Calculated properties

crystal  space group  case  method  remark  highest Γ-point phonon frequency [1/cm]  experimental value
Ta2CrCu  P4/mmm  -  HISS  without LO-TO splitting  301  -
Fe3Co2PtNi2  Fmmm  -  EAM (force field)  without LO-TO splitting  301  -
BaMgAg  P4/nmm  -  WC  without LO-TO splitting  225  -
Fe$_9$Co$_2$Pd  P4/mmm  -  r2SCAN  without LO-TO splitting  302  -
VCrMnGe  F-43m  -  PBEsol  doubtful; without LO-TO splitting  288  -
CaSr$_3$Pd  I4mm  -  PBEsol  without LO-TO splitting  162  -
BeHg$_3$Se$_2$Te$_2$  Cmm2  -  PET-MAD-S 1.6+D3(BJ) (machine-learned potential)  without LO-TO splitting  479  -
C28H24N2O4S4  P-1  at 2 GPa  r2SCAN+D3(BJ)  without LO-TO splitting  3246  -
SrY$_2$Te$_4$  P2/m  -  PBEsol  without LO-TO splitting  189  -
ZnAl$_2$O$_4$  Cmcm  -  PBEsol  without LO-TO splitting  738  ZnAl2O4 (Fd-3m): highest zone-centre phonon = 758 cm⁻¹ (single crystal, Raman)
Na$_6$SnS$_4$  P6$_3$mc  -  PET-OMat-S (machine-learned potential)  without LO-TO splitting  263  -
SnSb$_2$O$_6$  P$\bar{3}$1m  -  PBEsol  without LO-TO splitting  631  -
Sn$_4$Ge$_2$Se$_3$Te$_3$  P2/m  -  PET-MAD-S 1.6 (machine-learned potential)  without LO-TO splitting  157  -
UNi$_4$Sn  F$\bar{4}$3m  -  PBEsol  without LO-TO splitting  329  -
MgPd$_2$Ag  F$\bar{4}$3m  -  PBEsol  without LO-TO splitting  247  -
Al2Ti2O7  C2/m  -  MACE-MPA-0 (machine-learned potential)  without LO-TO splitting  910  -
Pd$_3$Cu$_7$  C2/m  -  MEAM (force field)  without LO-TO splitting  213  -
Pb$_6$Cd$_4$Se$_4$TeS$_5$  Pm  -  PET-MAD-S 1.6 (machine-learned potential)  without LO-TO splitting  244  -
Zr2MnZn  P4/mmm  -  HSE06  without LO-TO splitting  265  -
NaCaClBr$_2$  Cmcm  -  PET-MAD-S 1.6 (machine-learned potential)  without LO-TO splitting  242  -
C$_{20}$H$_{20}$F$_6$O$_4$PS$_{12}$  P$\bar{1}$  -  rVV10  without LO-TO splitting  3086  -
BaSr$_4$Mg$_4$  I4/mmm  -  SevenNet-l3i5 (machine-learned potential)  doubtful: it relaxed to a cell whose proportions differ from the given one's by over 8%; without LO-TO splitting  154  -
Co$_4$CuPt$_3$  Cm  -  MACE-MPA-0 (machine-learned potential)  without LO-TO splitting  257  -
NaBaAgSnS$_4$  I$\bar{4}$  -  PBEsol  without LO-TO splitting  341  -
Ge$_3$Si  P2$_1$/m  -1% biaxial strain in the (001) plane  PBEsol  without LO-TO splitting  471  -
PdRu$_8$  I4/mmm  -  HSE06  without LO-TO splitting  251  -
MgHg$_4$S$_3$Se$_2$  R3m  -  PBEsol  without LO-TO splitting  340  -
La$_8$Cu$_2$Ag  C2/m  -  PET-MAD-S 1.6 (machine-learned potential)  without LO-TO splitting  144  -
HfPtS$_2$Se$_2$  Cm  -  rVV10  without LO-TO splitting  341  -
CdBe$_2$ZnS$_4$  P3m1  -  SevenNet-l3i5 (machine-learned potential)  without LO-TO splitting  625  -
AuAgS4  P2/c  -  PET-OMat-S (machine-learned potential)  without LO-TO splitting  463  -
BaCaRuInO$_6$  F$\bar{4}$3m  -  PBEsol  not the ground state; without LO-TO splitting  804  -